magnesium nitride (R-3c)
functional: DFT-HSE06
calculated smallest direct gap: 2.352 eV
experiment: Mg3N2 (Ia-3): band gap 2.8 eV

Cd2Zn3STe4 (R3m)
functional: Stillinger-Weber (force field)
volume: 28.4 Å³/atom

ZnTl₂SnSb₄ (I-42m)
functional: MACE-MPA-0 (machine-learned potential)
elastic constant C44: 17.62 GPa
Poisson's ratio (Hill average): 0.361
longitudinal speed of sound in a polycrystal: 3.019 km/s
transverse speed of sound in a polycrystal: 1.407 km/s
elastic Debye temperature: 144.1 K

Ga₃AlP₂As₂ (P3m1), +1.6% uniaxial deformation along [1-100]
functional: DFT-HSE06
calculated smallest direct gap: 1.695 eV

1T-titanium diselenide, +3.6% uniaxial deformation along [11-20]
functional: rVV10
remark: without LO-TO splitting
highest zone-center phonon frequency: 272 cm-1

Co₂HfSi₂ (I4/mmm), biaxial ε∥ = -0.75%, (100) plane
functional: TM
volume: 12.8 Å³/atom

V3S3SeTe2 (Cm)
functional: HISS
remark: doubtful: the k-points may have missed a band edge, or a crossing of bands
calculated band gap: 0.81 eV

NbW2S4Te2 (Cm), at 1.5 GPa
functional: r²SCAN+rVV10
density of states within about 0.2 eV of the Fermi level: 0.364 states/eV per atom

Hg₂SiSeS₃ (P1)
functional: DFT-PBEsol
remark: without LO-TO splitting
highest zone-center phonon frequency: 499 cm-1

WMnFeAl (F-43m), +2% biaxial strain in the (001) plane
functional: DFT-r2SCAN
calculated band gap: 0.00 eV

RhNi2Co3 (P4/mmm)
functional: WC
density of states within about 0.2 eV of the Fermi level: 1.346 states/eV per atom
spin polarisation near the Fermi level: -57.79 %
largest spin moment on one atom: 1.766 μB

Ta₂V₂CN₃ (Pm)
functional: DFT-r2SCAN
formation energy: -1.05 eV/atom